DFT results

[r²SCAN] rhombohedral samarium oxyfluoride: E_f = -4.16 eV atom⁻¹
[HSE06] TaTe₄I (P1̄): calculated bandgap energy = 0.69 eV
[HSE06] TbMoO₄Cl (C2/m) (remark: 4f levels left out): calculated bandgap energy = 3.82 eV
[r2SCANh] BaV₄O₉ (P4/n): atomic volume = 14.6 A^3/atom; vs experimental value: BaV4O9 (P2/c): volume 11.67 Å³/atom (150 K, diffraction)
[HSE06] Pb₂TiO₄ (Pnma) (remark: without LO-TO splitting): maximum zone-center phonon frequency (no LO-TO splitting) = 752 cm-1
[r²SCAN] YbNi₄P₂ (P4₂/mnm): net magnetic moment μ = 0.00 Bohr magnetons per atom
[r2SCAN+rVV10] RbLaSe₄ (P4/nbm): E_f = -1.42 eV atom⁻¹
[derived from AMSET without the carriers' screening of phonons (r2SCAN's bands fitted to HSE06's, with spin-orbit coupling), and from the phonons' Boltzmann equation (r2SCAN+rVV10)] monoclinic Cu₂SiS₃: figure of merit zT at 600 K and optimal electron doping, with κ_l scaled from its 300 K value = 0.231
[r2SCAN+rVV10] Rb2TeSe4 (C2/m): compression modulus = 21 GPa
[r2SCAN+U+rVV10] Na3Co2SbO6 (C2/m) (remark: the magnetic order is undecided): max. atomic moment = 2.62 μ_B, saturation magnetisation μ_0M_s = 0.53 T, energy by which FM order is favored over the best competing order = 0.0 meV per magnetic atom; vs experimental value: ordered moment 1.79 μB (for Co, 1.5 K, neutron powder diffraction)
[r²SCAN] CsLiCrO₄ (cesium lithium chromate) (F4̄3m), (100) surface plane, nonmagnetic calculation: surface energy = 0.38 J/m²
[an optimally tuned hybrid (PBE-based)] SrAuO₂ (C2/m): tuned fraction of short-range exact exchange = 23.4 %, quadratic spread of the Wannier function used to tune the functional = 1.19 Å²
[HSE06] MgZn₂As₂ (P3̄m1): E_f = -0.43 eV atom⁻¹
[r²SCAN] Nd5Pd2O12 (C2/m): mass per unit volume = 6.75 g/cm³, E_compound − E_competing phases = 5 meV per atom
[r²SCAN] Sc₄TiN₄ (I4/m): compression modulus = 177 GPa
[r²SCAN] BaMg₁₀Ag₂ (Fmmm): London magnetic penetration depth of the defect-free crystal (r2SCAN plus any SOC correction) = 50 nm, ξ_clean (r²SCAN, incl. spin-orbit coupling correction, if any) = 5158 nm, λ × mean-squared phonon energy from r2SCAN (SOC correction included, if any) = 127 meV², logarithmic moment ω_log of the Eliashberg spectral function at the r2SCAN level, after any spin-orbit correction = 14.0 meV, thermodynamic critical field μ₀H_c(T = 0 K) = 1 mT